First-principles data

* Ti2GaAl3 [Cmmm]: HSE06 theoretical VBM–CBM gap 0.00 eV
* P2Te2S [R-3m]: rVV10 (remark: without LO-TO splitting) highest Γ-point phonon frequency 315 cm-1
* tetragonal BP [P4₂/mnm, no. 136]: PET-OMat-S (machine-learned potential) lowest optical-branch frequency at the BZ center (negative for an imaginary mode) 95.74 cm-1
* orthorhombic Zn₂OS [Pmmn, no. 59]: HSE06 largest normal-mode wavenumber at the simulation cell's Brillouin-zone center 526.1 cm-1
* orthorhombic MgHgS₂ [Pmc2₁, no. 26]: PBEsol formation energy per atom -0.81 eV per atom
* trigonal Sn₆SiC [P3m1, no. 156], +1.5% biaxial (0001) strain at constant perpendicular cell length: PBEsol (remark: without LO-TO splitting) highest Γ-point phonon frequency 516 cm-1
* trigonal ZrHfAlC [P3̄m1, no. 164]: r2SCAN (remark: doubtful) electron-phonon mass enhancement parameter λ 0.264
* trigonal Zn₆S₃Se₂Te [P3m1, no. 156]: HSEsol+SOC lowest optical-branch frequency at the BZ center (negative for an imaginary mode) 32.68 cm-1
* tetragonal Pb₄CGe₃ [P4̄m2, no. 115], under biaxial strain of +3% in the (001) plane: LAK theoretical VBM–CBM gap 0.00 eV
* trigonal Ga₆N₃PAs₂ [P31m, no. 157]: PBEsol incompressibility 102 GPa
* rhombohedral TiF [R3̄m, no. 166], under biaxial strain of -2% in the (0001) plane: HSE06+D3(BJ) mean atomic volume 12.1 Å3/atom
* cubic Pt₄Si₅Ge₃ [P4̄3m, no. 215]: SevenNet-l3i5 (machine-learned potential) polycrystalline transverse sound velocity 1.196 km/s, elastic Debye temperature θD 158.6 K
* orthorhombic Pd₃Au [Cmmm, no. 65]: LDA (remark: doubtful) Fermi-surface average of vF 2.827 10⁵ m/s
* Cs2RbKI4 [Cmmm]: r2SCAN mass density 3.454 g/cm3, average nearest-neighbor distance ⟨dNN⟩ 3.747 Å, a 10.69 Å, unit cell dimension b 15.11 Å, c-axis lattice parameter 5.344 Å, average distance between Rb and its 6 nearest neighbours 3.837 Å
* tetragonal RuAgZn₂ [P4/mmm, no. 123], using the RuCuZn₂ cell parameters: LDA average DOS within approximately ±0.2 eV of the Fermi level 0.343 states/eV per atom
* orthorhombic Al₄TiGeO₁₀ [Amm2, no. 38]: BEEF-vdW theoretical min. direct gap 3.312 eV
* Na4ZnSb2 [R-3m]: HSE06 formation energy per atom -0.43 eV per atom
* rhombohedral LuOH [R3̄m, no. 166]: HSE06 a 3.683 Å, c-axis lattice parameter 18.10 Å, mass density 8.996 g/cm3, average nearest-neighbor distance ⟨dNN⟩ 2.202 Å, average distance between H and its 10 nearest neighbours 2.448 Å
* tetragonal Fe₂Pd₃Zn [P4/mmm, no. 123]: r2SCAN theoretical VBM–CBM gap 0.00 eV
* AgAlO2 [P63/mmc], +1% uniaxial strain along [0001]: HSE06 theoretical VBM–CBM gap 2.77 eV; vs observed: unstrained AgAlO2 (orthorhombic β, Pna21): band gap 2.95 eV
* monoclinic Si₂SO₃ [C2, no. 5]: RPA@r2SCAN formation energy per atom -2.44 eV per atom
* monoclinic Cd₄SnGeO₈ [C2/m, no. 12], under biaxial strain of +0.5% in the (010) plane: MACE-MPA-0 (machine-learned potential) lowest optical-branch frequency at the BZ center (negative for an imaginary mode) 65.98 cm-1
* orthorhombic CaMg₂PdPt [Cmcm, no. 63]: PBEsol incompressibility 72 GPa
* MgTa2C [R-3m]: r2SCAN+SOC formation energy per atom -0.35 eV per atom
* CrB-type VB: MGGAC average DOS within approximately ±0.2 eV of the Fermi level 0.278 states/eV per atom, Fermi-surface average of vF 4.097 10⁵ m/s
* hexagonal Au₃Ag₂In [P6̄m2, no. 187]: rev-vdW-DF2 average DOS within approximately ±0.2 eV of the Fermi level 0.285 states/eV per atom
* ZrSnTi2Te8 [C2/m]: r2SCAN+D3(BJ) formation energy per atom -0.67 eV per atom
* CoPt5 [P-62m]: SevenNet-0 (machine-learned potential) incompressibility 231 GPa
* AlSb: PBEsol (remark: without LO-TO splitting) highest Γ-point phonon frequency 312 cm-1; vs observed: highest zone-centre phonon 319 cm⁻¹ (infrared reststrahlen reflectivity)
* tetragonal Ba₂InO₃Cl [P4/nmm, no. 129]: r2SCAN mean atomic volume 19.3 Å3/atom
* trigonal Pt₂CuGa₂ [P3̄m1, no. 164]: TM (remark: doubtful: the cell isn't fully relaxed) average DOS within approximately ±0.2 eV of the Fermi level 0.390 states/eV per atom
* tetragonal CoNiGa₂ [P4/mmm, no. 123]: HSE06 average DOS within approximately ±0.2 eV of the Fermi level 0.166 states/eV per atom, electron spin polarization in an energy window around EF 24.37 %, highest spin moment of any atom 1.578 μB